Simulation summary

## B2 PtAl (space group Pm-3m)
SOGGA results
calculated electronic band gap: 0.00 eV
experiment: PtAl (cubic chiral B20 (FeSi type), P213): band gap 0 eV (metallic, no gap)

## TaTe2 (space group P-6m2)
DFT (r2SCAN) results
calculated electronic band gap: 0.00 eV
experiment: TaTe2 (C2/m): band gap 0 eV (metallic, no gap)

## CsCrSe2 (space group R-3m), (11-20)-oriented surface, 5.8 Å film
DFT (r2SCAN) results
calculated electronic band gap: 0.00 eV

## Y3WHf3N8 (space group R-3m)
DFT (r2SCAN) results
calculated electronic band gap: 0.00 eV

## Y2AuP2O (space group C2/m), (110)-oriented surface, 3.8 Å film
hybrid DFT (HSE06) results
calculated electronic band gap: 1.50 eV

## ZrMoN2 (space group P31m), (10-10)-oriented surface, 15.1 Å film
HISS results
calculated electronic band gap: 0.17 eV

## InGa2B2Sb5 (space group R3m), (11-20) surface, 8.2 Å film
hybrid DFT (HSE06) results
calculated electronic band gap: 0.74 eV

## CuIrS2 (space group C2/m)
SCAN+rVV10 results
calculated electronic band gap: 0.58 eV

## ordered LiNbSe1.5S0.5 (space group P3m1), (11-20)-oriented surface, 8.6 Å film
HISS results
calculated electronic band gap: 0.47 eV

## MgLa2 (space group P4/mmm)
SG4 results
calculated electronic band gap: 0.00 eV

## ordered FeIrMnAl0.5Ga0.5 (space group P-4m2)
hybrid DFT (HSE06) results
calculated electronic band gap: 0.00 eV

## Ba4Au3, (10-11) slab, about 9 Å thick, with Sr for the outermost Ba
BLYP results
calculated electronic band gap: 0.00 eV